| Compound | Symmetry | System | Theory | Remark | Result | experiment |
|---|---|---|---|---|---|---|
| WMoGeSi$_3$ | P4mm, #99 | neutral Si$_{\mathrm{Ge}}$, calculated in a cell of 24 atoms | r2SCAN | - | DOS near E$_F$ (about ±0.4 eV) 0.112 states/eV per atom | - |
| RhCoCuNi | Pmm2, #25 | - | r2SCAN | - | DOS near E$_F$ (about ±0.4 eV) 0.981 states/eV per atom; spin polarisation of the electronic states near the Fermi level -63.87 %; largest atomic spin magnetic moment 2.147 Bohr magnetons | - |
| TaInSe2 | P-6m2 | - | r²SCAN+rVV10 | - | DOS near E$_F$ (about ±0.4 eV) 0.388 states/eV per atom | - |
| Ga$_4$P$_3$N | P$\bar{4}$3m, #215 | - | PBE | doubtful | DOS near E$_F$ (about ±0.4 eV) 0.037 states/eV per atom | - |
| Ba$_3$Sr | Fm$\bar{3}$m, #225 | - | revPBE | - | DOS near E$_F$ (about ±0.4 eV) 1.111 states/eV per atom; arithmetic mean of the Voigt and Reuss shear moduli 14.39 GPa; aggregate Young's modulus Y (VRH) 34.74 GPa; ΔE$_{mix}$ vs. Im$\bar{3}$m Ba and Im$\bar{3}$m Sr 4.424 meV per atom; Poisson's ratio from the Hill-averaged bulk and shear moduli 0.207; aggregate compressional wave velocity V$_P$ 3.272 km s⁻¹ | - |
| Zr2TiSe6 | C2/m | La substituting for Zr, 1 in 6 | r²SCAN+D3(BJ) | - | DOS near E$_F$ (about ±0.4 eV) 0.246 states/eV per atom | - |
| In$_2$GaTe$_3$ | P$\bar{3}$m1, #164 | neutral N$_{\mathrm{i}}$, calculated in a cell of 24 atoms | r2SCAN | - | DOS near E$_F$ (about ±0.4 eV) 0.378 states/eV per atom | - |
| C2GaV | P3m1 | - | LDA | - | DOS near E$_F$ (about ±0.4 eV) 0.392 states/eV per atom | - |
| VWSi$_2$C$_4$ | P3m1, #156 | - | PBE | - | DOS near E$_F$ (about ±0.4 eV) 0.475 states/eV per atom | - |
| Ni$_{23}$B$_6$ | Fm$\bar{3}$m, #225 | Pt$_{\mathrm{Ni}}$ (next to 4 Ni), substituted fraction x = 1/23 | PBE | doubtful | DOS near E$_F$ (about ±0.4 eV) 1.045 states/eV per atom; spin polarisation of the electronic states near the Fermi level -13.14 %; total spin magnetic moment of the cell 2 Bohr magnetons | - |
| TiHfCN | I$\bar{4}$m2, #119 | neutral Vac$_{\mathrm{N}}$ (next to 4 Hf and 2 Ti), calculated in a cell of 32 atoms | AM05 | - | DOS near E$_F$ (about ±0.4 eV) 0.299 states/eV per atom | - |
| MoAl$_5$ | P$\bar{1}$, #2 | - | PBE | - | DOS near E$_F$ (about ±0.4 eV) 0.251 states/eV per atom | - |
| alpha-Sn | Fd$\bar{3}$m, #227 | - | PBEsol | - | DOS near E$_F$ (about ±0.4 eV) 0.088 states/eV per atom; arithmetic mean of the Voigt and Reuss shear moduli 21.53 GPa; aggregate Young's modulus Y (VRH) 55.16 GPa; second-order elastic constant C$_{11}$ 62.40 GPa; second-order elastic constant C$_{12}$ 31.68 GPa; second-order elastic constant C$_{44}$ 27.00 GPa | C11 = 69 GPa (semiconducting form), C12 = 29.3 GPa (inelastic neutron scattering), C44 = 36.2 GPa (semiconducting form); Sn (I41/amd): Young's modulus = 55 GPa (polycrystal, rolled); Sn (β (tetragonal), I41/amd): shear modulus = 20.6 GPa |
| MgCu2-type BaPd$_2$ | - | neutral Vac$_{\mathrm{Pd}}$, calculated in a cell of 24 atoms | PBEsol | - | DOS near E$_F$ (about ±0.4 eV) 0.289 states/eV per atom | - |
| CuAl$_2$S$_4$ | - | neutral Vac$_{\mathrm{Cu}}$ in a sheet, calculated in a cell of 28 atoms | PBE+D3 | - | DOS near E$_F$ (about ±0.4 eV) 0.224 states/eV per atom | - |
| body-centered cubic V | - | - | PBEsol | - | DOS near E$_F$ (about ±0.4 eV) 1.574 states/eV per atom; orientationally averaged unscreened plasma frequency 8.431 eV; ⟨ρλ⟩ (orientational average) 3.364 10⁻¹⁶ Ω m² | plasma energy = 5.29 eV (from infrared Drude fit, optical) |
| Nb$_4$RuAlC$_2$ | P$\bar{3}$m1, #164 | B$_{\mathrm{C}}$ (site 1 of 3), 25% B-doped | LDA | doubtful: the average over energy may be far from the value at the Fermi level itself, and can even change the other way | DOS near E$_F$ (about ±0.4 eV) 0.479 states/eV per atom | - |
| NbMoB$_4$ | P6/mmm, #191 | Hf$_{\mathrm{Nb}}$, substituted fraction x = 1/4 | PBEsol | - | DOS near E$_F$ (about ±0.4 eV) 0.375 states/eV per atom | - |
| NbTiS$_4$ | P$\bar{6}$m2, #187 | neutral Ti$_{\mathrm{Nb}}$, calculated in a cell of 24 atoms | PBE+D3(BJ) | - | DOS near E$_F$ (about ±0.4 eV) 0.512 states/eV per atom | - |
| MgCu | P4mm, #99 | - | PBEsol | - | DOS near E$_F$ (about ±0.4 eV) 0.313 states/eV per atom | - |
| NbMoSe$_4$ | - | atomically thin sheet | PBE | doubtful | DOS near E$_F$ (about ±0.4 eV) 0.546 states/eV per atom | - |
| WReO$_6$ | P4/mmm, #123 | - | PBEsol | - | DOS near E$_F$ (about ±0.4 eV) 0.168 states/eV per atom | - |
| Pd$_2$SiGe | Pmc2$_1$, #26 | Bi$_{\mathrm{Ge}}$, 25% Bi-doped | r2SCAN | - | DOS near E$_F$ (about ±0.4 eV) 0.304 states/eV per atom | - |
| NbMoS$_2$Se$_2$ | P3m1, #156 | neutral F$_{\mathrm{i}}$, biaxially strained by -0.8% in the (0001) plane, cell of 24 atoms | GFN1-xTB (tight binding) | - | DOS near E$_F$ (about ±0.4 eV) 0.344 states/eV per atom | - |